Al₄Te₂SeS (space group P3m1) by PBE+D3(BJ) (remark: without LO-TO splitting) -> highest phonon wavenumber at q = 0 (without LO–TO splitting) 456 1/cm
ordered MgS₀.₅Se₀.₅ (space group P3m1) by PET-OMat-S (machine-learned potential) (remark: without LO-TO splitting) -> highest phonon wavenumber at q = 0 (without LO–TO splitting) 320 1/cm
CuAu-ordered GaAs₀.₅Sb₀.₅ by LDA (remark: without LO-TO splitting) -> highest phonon wavenumber at q = 0 (without LO–TO splitting) 246 1/cm
HfSnSe₄, nanosheet, at the lattice parameters of HfSnS₄ by r2SCAN (remark: without LO-TO splitting) -> highest phonon wavenumber at q = 0 (without LO–TO splitting) 260 1/cm
Si2GeN4 (space group P21/m), +2% uniaxial strain along [010] by GFN1-xTB (tight binding) (remark: without LO-TO splitting) -> highest phonon wavenumber at q = 0 (without LO–TO splitting) 853 1/cm
PbSnTe₂ (space group R3̄m) by PBEsol (remark: without LO-TO splitting) -> highest phonon wavenumber at q = 0 (without LO–TO splitting) 110 1/cm; vs experimental value: Pb0.5Sn0.5Te (alloy, cubic rocksalt, Fm-3m): highest zone-centre phonon 41.13 cm⁻¹ (300 K, inelastic neutron scattering)
ordered Mo₀.₅W₀.₅Te₂, nanosheet, +1.5% in-plane biaxial strain by LDA (remark: without LO-TO splitting) -> highest phonon wavenumber at q = 0 (without LO–TO splitting) 288 1/cm
GePb₅C₂ (space group R3m) by PET-MAD-S 1.6 (machine-learned potential) (remark: without LO-TO splitting) -> highest phonon wavenumber at q = 0 (without LO–TO splitting) 642 1/cm
Cd4SSeTe2 (space group P3m1) by MACE-MPA-0 (machine-learned potential) (remark: without LO-TO splitting) -> highest phonon wavenumber at q = 0 (without LO–TO splitting) 243 1/cm
RuIr₃Si₈ (space group C2/m) by PET-OMat-S (machine-learned potential) (remark: without LO-TO splitting) -> highest phonon wavenumber at q = 0 (without LO–TO splitting) 364 1/cm
SrCdO₂ (space group R3̄m) by LDA (remark: without LO-TO splitting) -> highest phonon wavenumber at q = 0 (without LO–TO splitting) 443 1/cm
Mn3NCl3 (space group Pm-3m) by PET-OMat-S (machine-learned potential) (remark: without LO-TO splitting) -> highest phonon wavenumber at q = 0 (without LO–TO splitting) 264 1/cm
scrutinyite-type SnO₂ by PBEsol (remark: without LO-TO splitting) -> highest phonon wavenumber at q = 0 (without LO–TO splitting) 713 1/cm; vs experimental value: SnO2 (rutile, P42/mnm): highest zone-centre phonon 782 cm⁻¹ (single crystal, B2g)
CuPt-ordered In₀.₅Ga₀.₅As, ε_biax = +1.6% in the (0001) plane by PET-OMat-S (machine-learned potential) (remark: without LO-TO splitting) -> highest phonon wavenumber at q = 0 (without LO–TO splitting) 229 1/cm
Y₂CoNiO₆ (space group P4mm) by SevenNet-0 (machine-learned potential) (remark: without LO-TO splitting) -> highest phonon wavenumber at q = 0 (without LO–TO splitting) 590 1/cm
β-Mg₃As₂ by PET-OMAD-S (machine-learned potential) (remark: without LO-TO splitting) -> highest phonon wavenumber at q = 0 (without LO–TO splitting) 283 1/cm
In₂GaSbAs₂ (space group Imm2) by PET-OMat-S (machine-learned potential) (remark: without LO-TO splitting) -> highest phonon wavenumber at q = 0 (without LO–TO splitting) 231 1/cm
zinc-blende GaAs (space group F4̄3m), applied [110]–[001] shear of +4.5% by LDA (remark: without LO-TO splitting) -> highest phonon wavenumber at q = 0 (without LO–TO splitting) 279 1/cm; vs experimental value: unstrained GaAs (F-43m): highest zone-centre phonon 269.1 cm⁻¹ (polycrystal, 295 K, micro-Raman)
TiCO₄ (space group Cmmm) by SevenNet-0 (machine-learned potential) (remark: without LO-TO splitting) -> highest phonon wavenumber at q = 0 (without LO–TO splitting) 1004 1/cm
trigonal Te (space group P3221), +0.8% uniaxial strain along [1-100] by SevenNet-l3i5 (machine-learned potential) (remark: without LO-TO splitting) -> highest phonon wavenumber at q = 0 (without LO–TO splitting) 101 1/cm; vs experimental value: unstrained Te (hexagonal (trigonal) tellurium, P3121): highest zone-centre phonon 141.1 cm⁻¹ (Raman)
PbMnO₃ (space group P6₃/mmc) by r2SCAN (remark: without LO-TO splitting) -> highest phonon wavenumber at q = 0 (without LO–TO splitting) 692 1/cm
Ag2PbAsI (space group P3m1), +1.5% biaxial strain in the (0001) plane, other dimensions held by PBEsol (remark: without LO-TO splitting) -> highest phonon wavenumber at q = 0 (without LO–TO splitting) 190 1/cm
TlCaF3 (space group Pm-3m), on the lattice of CsCaF3 by LDA (remark: without LO-TO splitting) -> highest phonon wavenumber at q = 0 (without LO–TO splitting) 417 1/cm
tetragonal HfO₂ by CHGNet 0.3.0 (machine-learned potential) (remark: without LO-TO splitting) -> highest phonon wavenumber at q = 0 (without LO–TO splitting) 654 1/cm; vs experimental value: HfO2 (monoclinic, P21/c): highest zone-centre phonon 774 cm⁻¹ (highest Raman-active mode, Raman spectroscopy)